{"formula": "orthorhombic AuCuZn2", "sg": "Pmmn", "case": "(001)-plane biaxial strain: -2.4%", "lab value": "unstrained AuCuZn2 (Fm-3m): volume 14.26 Å³/atom (diffraction)", "xc": "DFT (r2SCAN)", "volume [Å³ per atom]": 14}
{"formula": "orthorhombic Ga3AlNP3", "sg": "Pmm2", "xc": "DFT (r2SCAN)", "volume [Å³ per atom]": 17}